Relaxed structures from a DFT study of H on O's site in BeO (P63mc)

They can include metastable forms and reference structures, such as a clean host or a free molecule. Learned potentials proposed many of the starting structures, and made any amorphous part.

A periodic cell (Be52HO51, charge -3), relaxed in r2SCAN with forces of up to 0.15 eV/Å left:
104
Lattice="6.7271 6.991 0 -2.6908 9.3213 0 4.0363 2.3303 8.741" pbc="T T T"
Be 1.317 3.857 0.041
Be 0.005 6.215 0.029
Be 5.389 6.224 0.03
Be 1.342 8.544 0.021
Be 4.048 8.531 0
Be -1.365 8.567 0.049
Be 5.405 10.849 0.011
Be -0.023 10.864 0.042
Be 2.696 10.858 0.025
Be 1.333 13.197 0.027
Be 4.036 13.203 0.026
H 0.805 2.188 1.047
O -1.346 8.465 1.638
O 4.05 8.537 1.642
O 0.145 10.899 1.61
O 4.044 3.864 1.672
O 1.412 4.022 1.685
O 5.327 6.103 1.664
O 0.003 6.225 1.677
O 2.703 6.246 1.668
O 1.359 8.54 1.669
O 5.439 10.846 1.655
O 2.747 10.851 1.666
O 4.047 13.167 1.664
Be 7.355 8.158 1.803
Be 5.465 7.726 2.091
Be 2.646 3.042 2.189
Be 4.017 5.403 2.199
Be 1.365 5.494 2.206
Be -0.031 7.813 2.2
Be 2.717 7.781 2.191
Be 1.336 10.1 2.189
Be 4.103 10.069 2.191
Be 2.695 12.409 2.187
Be 5.407 12.407 2.196
Be 4.048 14.788 2.183
Be 6.869 10.058 2.258
Be 6.791 8.544 3.677
O 1.359 10.089 3.848
O 4.055 10.094 3.848
O 2.695 12.415 3.842
O 4.031 14.752 3.849
O 2.683 3.097 3.858
O 4.021 5.418 3.857
O 1.357 5.473 3.863
O 5.324 7.727 3.865
O 0.003 7.763 3.863
O 2.691 7.78 3.854
O 6.726 10.219 3.927
O 5.378 12.441 3.851
O 8.093 7.728 4.059
Be 1.344 3.895 4.398
Be 4.023 3.867 4.364
Be 2.698 6.227 4.377
Be 5.388 6.232 4.376
Be 1.338 8.548 4.377
Be 4.071 8.533 4.385
Be -0.044 10.845 4.377
Be 2.694 10.852 4.364
Be 5.391 10.88 4.407
Be 4.038 13.218 4.365
Be 6.729 13.215 4.382
Be 5.369 15.563 4.398
O 4.041 3.875 6.001
O 2.687 6.226 6.019
O 5.384 6.204 6.031
O 1.342 8.534 6.039
O 4.025 8.541 6.046
O 9.443 8.539 6.046
O 2.694 10.848 6.004
O 8.076 10.893 6.035
O 4.045 13.203 6.006
O 6.73 13.2 6.038
O 5.365 10.884 6.053
O 5.381 15.494 6.078
O 6.715 8.552 6.213
Be 2.68 3.091 6.532
Be 4.039 5.434 6.549
Be 8.042 7.778 6.534
Be 2.705 12.408 6.52
Be 2.694 7.768 6.578
Be 5.412 7.778 6.57
Be 1.339 10.097 6.572
Be 4.037 10.091 6.578
Be 6.725 10.066 6.565
Be 5.379 12.425 6.576
Be 8.079 12.425 6.567
Be 4.029 14.754 6.579
Be 6.717 14.754 6.584
O 4 5.457 8.141
O 9.354 10.069 8.119
O 2.751 12.369 8.093
O 6.713 5.433 8.214
O 8.075 7.742 8.241
O 2.687 7.766 8.227
O 5.359 7.756 8.243
O 4.045 10.082 8.215
O 6.717 10.117 8.243
O 5.401 12.421 8.205
O 8.076 12.428 8.211
O 6.732 14.741 8.232
O 8.072 17.071 8.21
Be 4.037 3.764 8.735
Be 6.729 8.538 8.73

A periodic cell (Be52HO51, charge -2, atomic moments summing to 0.6 μB), relaxed in r2SCAN with forces of up to 0.19 eV/Å left:
104
Lattice="6.7271 6.991 0 -2.6908 9.3213 0 4.0363 2.3303 8.741" pbc="T T T"
Be -0.053 1.592 0.024
Be -1.349 8.569 0.005
Be -0.008 10.867 0.009
Be 2.711 10.865 0.013
O 3.917 8.507 1.549
O 5.325 11.012 1.534
O 1.343 3.842 1.617
O 4.047 3.888 1.639
O 0.008 6.226 1.631
O 2.677 6.185 1.63
O 5.4 6.24 1.627
O -1.338 8.55 1.647
O 1.329 8.535 1.635
O 0.025 10.864 1.645
O 2.691 10.879 1.635
O 4.032 13.245 1.636
Be 6.712 9.676 2.03
Be 2.687 7.751 2.148
Be 5.59 7.978 2.092
Be 5.382 12.434 2.149
Be 2.672 3.091 2.166
Be 1.326 5.38 2.158
Be 4.06 5.464 2.159
Be -0.001 7.773 2.169
Be 4.234 9.998 2.172
Be -1.389 10.141 2.215
Be 1.377 10.095 2.165
Be 2.71 12.413 2.16
Be 4.03 14.798 2.172
H 5.562 9.243 2.567
O 2.718 3.094 3.825
O 1.364 5.431 3.815
O 4.049 5.422 3.817
O 0.02 7.746 3.827
O 2.701 7.76 3.815
O 1.377 10.088 3.825
O 2.711 12.421 3.821
O 5.395 12.427 3.82
O 4.057 14.743 3.833
O 5.382 7.7 3.925
O 8.153 7.715 3.9
O 4.051 10.094 3.853
O 6.786 10.132 3.969
Be 4.053 3.873 4.339
Be 2.705 6.211 4.333
Be 1.364 8.537 4.347
Be 4.076 8.524 4.349
Be 6.754 8.539 4.269
Be 2.722 10.863 4.344
Be 6.743 13.184 4.346
Be 1.366 3.876 4.368
Be 5.399 6.2 4.364
Be 0.03 10.859 4.364
Be 5.427 10.855 4.353
Be 4.057 13.194 4.351
Be 5.406 15.514 4.375
O 4.052 3.878 5.987
O 2.702 6.219 5.982
O 5.402 6.19 6.018
O 1.35 8.544 6.001
O 4.044 8.544 6.018
O 6.751 8.523 6.029
O 9.441 8.537 6.013
O 2.7 10.875 6.011
O 5.384 10.881 6.028
O 8.106 10.885 6.023
O 4.048 13.197 6.011
O 6.739 13.198 6.003
O 5.398 15.512 6.029
Be 2.707 3.103 6.533
Be 4.049 5.435 6.52
Be 2.703 7.772 6.53
Be 5.404 7.76 6.527
Be 8.083 7.762 6.542
Be 1.359 10.1 6.547
Be 4.047 10.098 6.541
Be 6.741 10.081 6.513
Be 2.694 12.43 6.549
Be 8.09 12.425 6.541
Be 5.393 12.421 6.551
Be 4.046 14.746 6.557
Be 6.742 14.747 6.552
O 4.04 5.47 8.123
O 9.405 10.078 8.142
O 6.738 5.427 8.198
O 2.692 7.799 8.155
O 5.381 7.763 8.191
O 8.082 7.758 8.2
O 4.033 10.104 8.192
O 6.708 10.081 8.164
O 2.691 12.435 8.186
O 5.388 12.425 8.196
O 8.072 12.43 8.164
O 6.74 14.757 8.198
O 8.082 17.095 8.19
Be 5.367 6.197 8.733
Be 4.036 8.546 8.723
Be 6.726 8.536 8.72
Be 9.426 8.564 8.74
Be 5.385 10.869 8.727
Be 8.068 10.863 8.711
Be 9.422 13.219 8.717
Be 5.388 15.53 8.74
Be 8.083 15.546 8.735
